r2SCAN+SOC run on tetragonal CuO₂Sr, Te-for-Cu substitution, 1 in 8 (remark: doubtful: the average over energy may be far from the value at the Fermi level itself, and can even change the other way) finished: density of states within about 0.4 eV of the Fermi energy = 0.148 states/eV per atom
PBEsol run on Cr₇Nb₆ (R3̄m, No. 166), (101̄1) facet, 4.2 Å film finished: density of states within about 0.2 eV of the Fermi energy = 1.396 states/eV per atom
WC run on Au₂CuMg₃Y₃ (P6̄2m, No. 189), (101̄0) facet, 6.5 Å film (remark: doubtful: it includes the strain energy of another functional's geometry) finished: surface formation energy = 1.49 J/m^2
HSE12s run on La₄Mg₃Sc (P4/mmm, No. 123), (110) facet, 13.7 Å film (remark: doubtful: it includes the strain energy of another functional's geometry) finished: surface formation energy = 0.88 J/m^2
PBEsol run on ScPd2Sn (P63/mmc) finished: V/N = 18.1 Å³/atom; vs lab value: ScPd2Sn (Fm-3m): volume 17.19 Å³/atom (diffraction)
r2SCAN run on Cd₂HgTe₃ (C2, No. 5) finished: a = 8.051 Å, unit-cell parameter b = 4.537 Å, c = 10.55 Å
rev-vdW-DF2 run on thallous oxide (Tl₂O) (R3̄m, No. 166), 2D slab, 4 layers finished: average nearest-neighbor distance = 2.552 Å, geometric thickness (center to center of the outermost atoms) = 22.13 Å, avg. interlayer spacing = 6.364 Å
PBEsol run on Zr2AgAl (I4/mmm), (100) surface, 8.6 Å film finished: density of states within about 0.2 eV of the Fermi energy = 1.024 states/eV per atom
PBEsol run on AgAlScZn (F4̄3m, No. 216), (110) facet, 9.1 Å film finished: density of states within about 0.2 eV of the Fermi energy = 0.476 states/eV per atom
PBEsol run on BaBi₅ (Immm, No. 71) (remark: doubtful: it relaxed to a cell whose proportions differ from the given one's by over 8%) finished: lowest zone-centre optic mode frequency (negative when imaginary) = 38.69 1/cm
PBEsol run on ErSeO3Cl (Pnma), (010) surface, 3.5 Å film finished: ionisation energy = 6.63 eV
r2SCAN run on Al₄AsGa₄P₇ (R3m, No. 160), neutral Ga vacancy (site 3 of 4), 48-atom cell finished: mean outward displacement of first-shell atoms from the defect site = -0.072 Å, largest atomic shift in the host crystal = 0.110 Å
rMS-RPBEl run on Ba₃Ge₄Ir₄ (I4̄2m, No. 121), Ru-for-Ir substitution, 1 in 12 finished: density of states within about 0.4 eV of the Fermi energy = 0.561 states/eV per atom
AM05 run on Ag3LaGa2O6 (C2/m) (remark: doubtful: it includes the strain energy of another functional's geometry) finished: E_form = -1.44 eV per atom
MACE-MPA-0 (machine-learned potential) run on PtTe2 (C2/m), Ga substituting for Pt, 1 in 12 (remark: doubtful: it includes the strain energy of another functional's geometry) finished: substitution energy E_sub = 0.66 eV
r2SCAN run on AsBaFMg (P4/nmm, No. 129), (100) facet, 13.1 Å film finished: electron affinity = 2.06 eV
WC run on La₂Mn₂O₃Se₂ (I4/mmm, No. 139), (100) facet, 4.0 Å film (remark: not the ground state) finished: net spin moment = 1.11 μ_B/atom
optPBE-vdW run on Ca2MgZnBi4 (C2), Ga substituting for Zn, 1 in 4 finished: density of states within about 0.4 eV of the Fermi energy = 0.239 states/eV per atom
r2SCAN+D3(BJ)-ATM run on ordered Cs₀.₅Rb₀.₅C (Pnma, No. 62), neutral Cs-on-Rb antisite defect, 32-atom cell, from the pure elements (remark: doubtful: it includes the strain energy of another functional's geometry) finished: energy of formation = 0.08 eV
BLYP+D3 run on LiLa2O3H (Immm), (010) surface, 7.5 Å film finished: ionisation energy = 4.11 eV
PBEsol run on As₆In₈PSb (Cm, No. 8), neutral In-on-As antisite defect (site 3 of 6), 32-atom cell finished: calculated gap between the highest occupied and lowest unoccupied levels = 0.000 eV
r2SCAN+rVV10 run on N₃P₅Sn₄ (R3, No. 146) (remark: doubtful: it includes the strain energy of another functional's geometry) finished: mixing energy relative to SnN₂ and SnP₂ in the Pa3̄ structure = 84.30 meV per atom
HSE06 run on ZnCdHgO3 (C2/m) finished: electron band mass = 0.25 m_e
HSE06 run on Cl₂HgO₂Pb₂ (C2/m, No. 12), (010) facet, 3.9 Å film finished: electron affinity = 2.70 eV